DFT results

Zn3Cd4SeTe6 (Cm) by PBE+D3 → volume 31.5 Å³ per atom
MgZnO2 (P3m1), P3m1 order with 17% unlike pairs by SevenNet-0 (machine-learned potential) → volume 12.3 Å³ per atom
monoclinic In₂GaSb₃N₆ (Cm, no. 8) by PET-MAD-S 1.6 (machine-learned potential) → volume 18.0 Å³ per atom
orthorhombic PtPdNiSi₆ (Imm2, no. 44) by optB88-vdW → volume 15.9 Å³ per atom
B2 MgAg (Pm-3m, no. 221) by revPBE → volume 19.1 Å³ per atom [expt.: volume = 16.85 Å³/atom (diffraction)]
Hg4S3Se (P3m1) by DFT-PBEsol → volume 26.2 Å³ per atom
SnGe4Se5 (Cm), -2% biaxial strain in the (001) plane by MACE-MPA-0 (machine-learned potential) → volume 24.5 Å³ per atom
orthorhombic HfTiN (Cmmm, no. 65), under uniaxial strain of -2.4% in the [010] direction by DFT-PBEsol → volume 13.3 Å³ per atom
tetragonal Ca₂NiWO₆ (I4/m, no. 87) by DFT-PBE → volume 11.8 Å³ per atom [expt.: Ca2NiWO6 (P21/c): volume = 11.50 Å³/atom (diffraction)]
monoclinic SnGeSi₅C₅ (Cm, no. 8), biaxially strained by -1% in the (001) plane by DFT-r2SCAN → volume 16.5 Å³ per atom
cubic AlCNi₃ (Pm-3m, no. 221), biaxially strained by -2.25% in the (001) plane by DFT-PBEsol → volume 10.1 Å³ per atom
tetragonal Cs₂Sr₂BrCl₅ (I4/mmm, no. 139) by DFT-PBEsol → volume 36.3 Å³ per atom
PbHg5S6 (Pm) by PBE+D3(BJ) → volume 26.6 Å³ per atom
monoclinic Re₂Mo₂SeTe₇ (Pm, no. 6) by r2SCAN+rVV10 → volume 25.2 Å³ per atom
ScInN2 (P4/mmm), +0.5% uniaxial strain along [001] by DFT-PBEsol → volume 12.1 Å³ per atom
monoclinic ScSbSTe₂ (Pm, no. 6) by MACE-MPA-0 (machine-learned potential) → volume 30.6 Å³ per atom
cubic ScP (Fm-3m, no. 225) by DFT-r2SCAN → volume 18.9 Å³ per atom [expt.: volume = 18.74 Å³/atom (diffraction)]
tetragonal IrAl₂ (P4/mmm, no. 123), under uniaxial strain of +1.5% in the [110] direction by DFT (LDA) → volume 16.7 Å³ per atom
rhombohedral LiBiO₃ (R-3c, no. 167) by MACE-MPA-0 (machine-learned potential) → volume 12.5 Å³ per atom
monoclinic ZrO2 (P21/c), +1% biaxial strain in the (001) plane by rigid-ion Morse (force field) → volume 11.9 Å³ per atom [expt.: unstrained ZrO2 (P21/c): volume = 11.73 Å³/atom (298 K, diffraction)]
rhombohedral Ge₃Si₃N₈ (R3, no. 146), biaxially strained by +1.2% in the (10-10) plane by MACE-MPA-0 (machine-learned potential) → volume 10.9 Å³ per atom
NbCo5O8 (R-3m) by PBE+U → volume 11.2 Å³ per atom
orthorhombic Ta₂NbSbO₁₀ (Pmm2, no. 25) by PET-OMat-S+D3(BJ) (machine-learned potential) → volume 12.7 Å³ per atom
InGa4P3As2 (R3m) by GFN1-xTB (tight binding) → volume 23.4 Å³ per atom